First-principles data

crystal; symmetry; case; functional; remark; result; experiment
BaMn3Co8Sn3Sb2; P4/mmm; -; DFT-r2SCAN; -; "theoretical density 8.23 g/cm^3; decomposition energy ΔEd (compound minus competing phases) 67 meV/atom; atomisation energy per atom 3.98 eV/atom; DOS(EF) 0.47 per eV per atom"; -
Na₄ZnTeO₆; C2/m, monoclinic; -; DFT-HSE06; -; E_form -1.52 eV/atom; -
Sr2BeSb2; Ibam; (310) surface; r2SCAN+rVV10; -; surface energy per unit area 0.70 J/m²; -
MgNi₃Cu₂; R3m, rhombohedral; -; DFT-r2SCAN; the magnetic order is undecided; magnetic moment per atom 0.10 Bohr magnetons per atom; -
Cr2Mn7Si2B9; Cmcm; (010) surface; DFT-r2SCAN; -; surface energy per unit area 1.83 J/m²; -
V3Mn5Si16; C2/m; (132) surface; DFT-r2SCAN; -; work function φ 4.39 eV; -
YFe₃Si₂; P6/mmm, hexagonal; (202̄1)-oriented surface; DFT-r2SCAN; -; surface energy per unit area 1.94 J/m²; -
Li₄CaO; P3m1, trigonal; -; DFT-r2SCAN; -; "shear modulus G 11 GPa; Young's modulus of elasticity 29 GPa"; -
strontium diiodide; P4₂/mnm, tetragonal; -; DFT-r2SCAN; -; "stabilisation energy of the self-trapped hole relative to the delocalised hole 0.38 eV; self-trapped hole (STH) level above Ev 1.78 eV"; -
Mo5O2S8; Cmcm; -; DFT-r2SCAN; -; computed electronic band gap 1.17 eV; -
B2 ruthenium monoaluminide; -; (110)-oriented surface, slab: large; DFT-r2SCAN; -; ΔE_F* (r2SCAN) -0.84 eV; -
VAl₄; P2₁/m, monoclinic; spin polarization neglected; DFT-r2SCAN; -; E_form -0.19 eV/atom; -
NaNi2AlO6; P1; -; r2SCAN+U+rVV10; -; magnetic moment per atom 0.00 Bohr magnetons per atom; -
ruthenium monoboride; P6₃/mmc, hexagonal; -; DFT-r2SCAN; -; incompressibility 311 GPa; RuB (P-6m2): bulk modulus = 261 GPa (powder)
TiSiS; P4/nmm, tetragonal; -; DFT-r2SCAN; -; mean atomic volume 14.9 Å3/atom; -
Ca₆Au₅; Immm, orthorhombic; (001)-oriented surface; RPA, on RPBE's structures; relaxed again to a volume 8% larger than its try's; ΔE_ads of CO at the RPA level -0.58 eV; -
W₉Si₁₈H; I4̄m2, tetragonal; spin polarization neglected; DFT-r2SCAN; -; "theoretical density 9.83 g/cm^3; atomisation energy per atom 5.84 eV/atom; DOS(EF) 0.168 per eV per atom"; -
LaAlP₂; Pnma, orthorhombic; -; DD-r2SCANH with spin-orbit coupling; -; lowest direct band-to-band transition energy minus band gap in DD-r2SCANH 0.26 eV; -
Y₂RuRh; Fm3̄m, cubic; (110)-oriented surface; DFT-r2SCAN; -; surface energy per unit area 1.65 J/m²; -
Hf₄GaSn₂N₂; P6̄m2, hexagonal; -; DFT-r2SCAN; -; mean atomic volume 17.2 Å3/atom; -
Hf₂Ru₅Ga₂; Cmcm, orthorhombic; (100)-oriented surface; DFT-r2SCAN; -; work function φ 4.41 eV; -
Li₇SrCo₁₀Al₁₂; P4/nmm, tetragonal; -; DFT-r2SCAN; with most of the surface rearranged; "particle elongation (Gibbs–Wulff construction) 1; Wulff shape flatness 4.14; percentage area of the main crystallographic form in the equilibrium habit 67 %; mean surface energy of the equilibrium morphology 0.69 J/m²; 5 nm particle formation energy -0.241 eV/atom"; -
Be₉C₃N₂; Immm, orthorhombic; -; DFT-r2SCAN; -; mean atomic volume 7.1 Å3/atom; -
OsTeSe; P213; -; DFT-r2SCAN; -; magnetic moment per atom 0.00 Bohr magnetons per atom; -